Computed values

CoIr [P4/mmm] was studied in GGA-PBE, where its ρ equals 16.53 g/cc, its mean nearest-neighbour (NN) spacing equals 2.596 Å, its mean nearest-neighbour (NN) distance of iridium for a coordination number of 12 equals 2.614 Å and its mean nearest-neighbour (NN) distance of cobalt for a coordination number of 12 equals 2.614 Å.

Within r2SCAN+D3(BJ), zirconium chloride [P2/c] is found to have a ρ of 2.837 g/cc, a cell parameter a of 6.311 Å, a lattice constant b of 7.351 Å, a c-axis lattice parameter of 6.220 Å, a β (conventional cell) of 109.1 ° and a mean nearest-neighbour (NN) distance of zirconium for a coordination number of 6 of 2.498 Å. In experiments on it, the density is 2.803 g/cm³ (monoclinic, 288 K) and a = 6.361, b = 7.407, c = 6.256 Å (X-ray diffraction, on the paper's own axes).

Within GGA-PBEsol, Cr$_5$S$_3$Te$_5$ [Cm] is found to have a ρ of 5.903 g/cc, a mean nearest-neighbour (NN) spacing of 2.451 Å, a cell parameter a of 12.04 Å, a lattice constant b of 7.407 Å, a c-axis lattice parameter of 8.233 Å and a β (conventional cell) of 130.3 °.

Within GGA-PBEsol, Ge$_2$Hf$_3$N$_8$Si [Pm] is found to have a ρ of 6.880 g/cc, a mean nearest-neighbour (NN) spacing of 1.879 Å, a cell parameter a of 8.242 Å, a lattice constant b of 3.224 Å, a c-axis lattice parameter of 8.298 Å and a β (conventional cell) of 116.0 °.

AlCo$_4$O$_8$Si [F-43m] was studied in GGA-PBE, where its ρ equals 5.017 g/cc, its mean nearest-neighbour (NN) spacing equals 1.811 Å, its cell parameter a equals 8.215 Å, its mean nearest-neighbour (NN) distance of aluminum for a coordination number of 4 equals 1.778 Å and its mean nearest-neighbour (NN) distance of silicon for a coordination number of 4 equals 1.676 Å.

C$_5$NNb$_3$Ta$_3$ [Pm] was studied in r2SCAN meta-GGA, where its ρ equals 10.35 g/cc, its mean nearest-neighbour (NN) spacing equals 2.136 Å, its cell parameter a equals 5.211 Å, its lattice constant b equals 2.995 Å, its c-axis lattice parameter equals 9.207 Å and its β (conventional cell) equals 91.14 °.

Zr3Ru3V2Si [P-6] was studied in GGA-PBE, where its ρ equals 7.850 g/cc, its mean nearest-neighbour (NN) spacing equals 2.601 Å, its cell parameter a equals 6.566 Å, its c-axis lattice parameter equals 4.005 Å, its mean nearest-neighbour (NN) distance of silicon for a coordination number of 9 equals 2.679 Å and its mean nearest-neighbour (NN) distance of vanadium for a coordination number of 9 equals 2.697 Å.

Within GGA-PBEsol, Ir$_2$MoO$_{10}$W [Cm] is found to have a ρ of 7.528 g/cc, a mean nearest-neighbour (NN) spacing of 1.886 Å, a cell parameter a of 7.827 Å, a lattice constant b of 7.530 Å, a c-axis lattice parameter of 6.473 Å and a β (conventional cell) of 107.6 °.

ThAl3 [P63/mmc] was studied in r2SCAN meta-GGA, where its ρ equals 6.119 g/cc, its mean nearest-neighbour (NN) spacing equals 2.845 Å, its cell parameter a equals 6.547 Å, its c-axis lattice parameter equals 4.576 Å and its mean nearest-neighbour (NN) distance of aluminum for a coordination number of 12 equals 3.095 Å. As measured, it has a density of 6.141 g/cm³ (X-ray density) and a = 6.5 Å (Ni3Sn type).

Within GGA-PBEsol, BO$_3$PS [P1] is found to have a ρ of 2.627 g/cc, a mean nearest-neighbour (NN) spacing of 1.559 Å, a cell parameter a of 4.411 Å, a lattice constant b of 4.558 Å, a c-axis lattice parameter of 4.975 Å and a mean nearest-neighbour (NN) distance of oxygen for a coordination number of 2 of 1.507 Å.

Within GGA-PBE, K$_2$NaNb$_3$O$_9$ [P3m1] is found to have a ρ of 4.404 g/cc, a mean nearest-neighbour (NN) spacing of 2.056 Å, a cell parameter a of 5.699 Å, a c-axis lattice parameter of 7.022 Å, a mean nearest-neighbour (NN) distance of potassium for a coordination number of 12 of 2.861 Å and a mean nearest-neighbour (NN) distance of sodium for a coordination number of 12 of 2.861 Å.

Within GGA-PBE, As$_3$Ga$_5$InP$_3$ [P31m] is found to have a ρ of 4.678 g/cc, a mean nearest-neighbour (NN) spacing of 2.437 Å, a cell parameter a of 6.955 Å, a c-axis lattice parameter of 6.620 Å, a mean nearest-neighbour (NN) distance of indium for a coordination number of 4 of 2.604 Å and a mean nearest-neighbour (NN) distance of gallium for a coordination number of 4 of 2.442 Å.

Within r2SCAN meta-GGA, Ge$_2$PbSn [Pm] is found to have a ρ of 6.494 g/cc, a mean nearest-neighbour (NN) spacing of 2.619 Å, a cell parameter a of 7.226 Å, a lattice constant b of 4.321 Å, a c-axis lattice parameter of 7.719 Å and a β (conventional cell) of 90.12 °.

Mg3SnSe4 [Pm-3m] was studied in GGA-PBE, where its ρ equals 4.593 g/cc, its mean nearest-neighbour (NN) spacing equals 2.841 Å, its cell parameter a equals 5.682 Å, its mean nearest-neighbour (NN) distance of tin for a coordination number of 6 equals 2.841 Å and its mean nearest-neighbour (NN) distance of magnesium for a coordination number of 6 equals 2.841 Å.

O$_8$RuTaZr$_2$ [Imm2] was studied in GGA-PBEsol, where its ρ equals 6.865 g/cc, its mean nearest-neighbour (NN) spacing equals 2.012 Å, its cell parameter a equals 6.757 Å, its lattice constant b equals 6.771 Å, its c-axis lattice parameter equals 6.265 Å and its mean nearest-neighbour (NN) distance of ruthenium for a coordination number of 6 equals 2.042 Å.

Within r2SCAN meta-GGA, C$_3$Hf$_3$N$_2$NbZr [Imm2] is found to have a ρ of 10.87 g/cc, a mean nearest-neighbour (NN) spacing of 2.253 Å, a cell parameter a of 3.250 Å, a lattice constant b of 4.550 Å, a c-axis lattice parameter of 16.20 Å and a mean nearest-neighbour (NN) distance of hafnium for a coordination number of 6 of 2.279 Å.

Within GGA-PBEsol, hafnium titanate [I4$_1$/a] is found to have a ρ of 7.631 g/cc, a mean nearest-neighbour (NN) spacing of 1.896 Å, a cell parameter a of 4.940 Å, a c-axis lattice parameter of 10.36 Å, a mean nearest-neighbour (NN) distance of hafnium for a coordination number of 4 of 2.134 Å and a mean nearest-neighbour (NN) distance of titanium for a coordination number of 4 of 1.848 Å. When HfTiO4 (Pbcn) is measured, the density is 7.21 g/cm³.

Within GGA-PBE, B6N3As2P [P31m] is found to have a ρ of 4.178 g/cc, a mean nearest-neighbour (NN) spacing of 1.722 Å, a cell parameter a of 5.149 Å, a c-axis lattice parameter of 4.981 Å, a mean nearest-neighbour (NN) distance of phosphorus for a coordination number of 4 of 1.891 Å and a mean nearest-neighbour (NN) distance of arsenic for a coordination number of 4 of 1.977 Å.

Within r2SCAN meta-GGA, C$_8$MoNbTa$_2$Ti$_4$ [Pm] is found to have a ρ of 8.212 g/cc, a mean nearest-neighbour (NN) spacing of 2.185 Å, a cell parameter a of 5.383 Å, a lattice constant b of 3.108 Å, a c-axis lattice parameter of 10.29 Å and a β (conventional cell) of 100.0 °.

BrI$_3$P$_4$Sn$_4$ [Cm] was studied in GGA-PBEsol, where its ρ equals 5.021 g/cc, its mean nearest-neighbour (NN) spacing equals 2.678 Å, its cell parameter a equals 12.95 Å, its lattice constant b equals 7.738 Å, its c-axis lattice parameter equals 8.923 Å and its β (conventional cell) equals 128.4 °.

Within GGA-PBEsol, Ge2ZrTiO8 [P2/m] is found to have a ρ of 5.419 g/cc, a mean nearest-neighbour (NN) spacing of 1.932 Å, a cell parameter a of 4.605 Å, a lattice constant b of 2.977 Å, a c-axis lattice parameter of 9.218 Å and a β (conventional cell) of 90.63 °.

Within r2SCAN meta-GGA, As$_8$Mo$_2$NbTa [P1] is found to have a ρ of 8.379 g/cc, a mean nearest-neighbour (NN) spacing of 2.587 Å, a cell parameter a of 4.910 Å, a lattice constant b of 6.758 Å, a c-axis lattice parameter of 7.032 Å and a mean nearest-neighbour (NN) distance of niobium for a coordination number of 11 of 2.845 Å.

Within GGA-PBEsol, HfZrSnGeO8 [Pmmm] is found to have a ρ of 6.922 g/cc, a mean nearest-neighbour (NN) spacing of 2.010 Å, a cell parameter a of 3.137 Å, a lattice constant b of 6.685 Å, a c-axis lattice parameter of 6.740 Å and a mean nearest-neighbour (NN) distance of tin for a coordination number of 6 of 2.072 Å.

Within GGA-PBEsol, α-quartz-type gallium(III) arsenate is found to have a ρ of 4.169 g/cc, a mean nearest-neighbour (NN) spacing of 1.729 Å, a cell parameter a of 5.005 Å, a c-axis lattice parameter of 11.49 Å and a mean nearest-neighbour (NN) distance of arsenic for a coordination number of 4 of 1.708 Å. Measurements on GaAsO4 (P3121) find a density of 4.2 g/cm³ (hexagonal, calculated from X-ray cell) and a = 4.986, c = 11.375 Å (α-quartz structure, 173 K, diffraction).